Simulation summary

| compound | symmetry | case | functional | energy of formation [eV/atom] | experimental value |
|---|---|---|---|---|---|
| Hg<sub>2</sub>ZnTe<sub>3</sub> | No. 9 | - | HSE06+D3 | -0.30 | - |
| In<sub>2</sub>SnTe | No. 63 | - | r2SCAN+rVV10 | -0.11 | - |
| Sr<sub>24</sub>Hf<sub>3</sub>GeO<sub>32</sub> | No. 221 | - | r2SCAN | -3.06 | - |
| TiTa<sub>3</sub>Si<sub>2</sub> | No. 42 | - | r2SCAN | -0.65 | - |
| Nb<sub>3</sub>Tc | No. 123 | - | r2SCAN | -0.23 | - |
| BaSrTi<sub>2</sub>O<sub>6</sub> | No. 225 | - | r2SCAN | -3.40 | - |
| Zr<sub>2</sub>Be<sub>2</sub>Zn | No. 65 | - | r2SCAN | -0.26 | - |
| ZnAl<sub>4</sub>As<sub>4</sub>Se | No. 160 | - | r2SCAN+rVV10 | -0.65 | - |
| InAsTe3 | P21/c | - | r2SCAN+rVV10 | -0.09 | - |
| Cd<sub>2</sub>Zn<sub>2</sub>Te<sub>3</sub>Se | No. 5 | - | r2SCAN+rVV10 | -0.58 | - |
| Li<sub>3</sub>MgMnN<sub>3</sub> | No. 148 | - | r2SCAN | -0.64 | - |
| natrotantite (Na<sub>2</sub>Ta<sub>4</sub>O<sub>11</sub>) | - | - | r2SCAN | -2.99 | - |
| Fe<sub>3</sub>AlSi<sub>2</sub> | No. 123 | - | r2SCAN | -0.27 | - |
| Y18Cu6TiSi5S42 | R3 | - | HSEsol | -1.79 | - |
| Rb<sub>3</sub>Au<sub>3</sub>Bi<sub>2</sub> | No. 166 | - | r2SCAN+rVV10 | -0.41 | - |
| Ag<sub>16</sub>Ge<sub>7</sub>O<sub>20</sub>(CO<sub>4</sub>) | No. 1 | - | HSE06 | -0.84 | - |
| MgTa<sub>2</sub>O<sub>6</sub> | No. 150 | - | r2SCAN | -3.12 | - |
| VMoO<sub>2</sub> | No. 166 | - | r2SCAN | -1.75 | - |
| TiTaCu | No. 129 | - | r2SCAN | -0.06 | - |
| CaMg<sub>7</sub>Cd<sub>24</sub>Te<sub>32</sub> | No. 42 | - | HSEsol | -0.67 | - |
| Hg<sub>3</sub>BeTe<sub>4</sub> | No. 121 | - | HSE06+D3 | -0.25 | - |
| CsTaWO6 | Ima2 | - | r2SCAN | -2.73 | - |
| Mg2IrGe2 | C2/m | - | r2SCAN | -0.40 | - |
| HfTiO4 | P21212 | - | r2SCAN+rVV10 | -3.58 | HfTiO4 (orthorhombic alpha-PbO2 type, disordered, Pbcn): formation enthalpy = -2034 kJ/mol (powder, 298 K, oxide-melt solution calorimetry with tabulated oxide enthalpies) |
| GdIn | No. 123 | - | r2SCAN | -0.61 | - |
| Gd<sub>2</sub>C | No. 166 | - | r2SCAN+rVV10 | -0.34 | - |
| Zr<sub>36</sub>Ge<sub>18</sub>N<sub>19</sub> | No. 187 | without spin polarization | r2SCAN | -1.24 | - |
| Sr<sub>2</sub>Ni<sub>2</sub>GeN | No. 71 | - | r2SCAN+rVV10 | -0.61 | - |
| AgAsSe<sub>2</sub> | No. 166 | - | r2SCANh | -0.07 | AgAsSe2 (phase not stated): formation enthalpy = -0.141 eV/atom (298 K, EMF) |
| La<sub>2</sub>Ni<sub>4</sub>ZnSi<sub>3</sub> | No. 115 | - | r2SCAN | -0.68 | - |
| Mn<sub>7</sub>Fe | No. 225 | - | r2SCAN | 0.06 | - |
| LaSn2 | Cmmm | - | r2SCAN | -0.71 | - |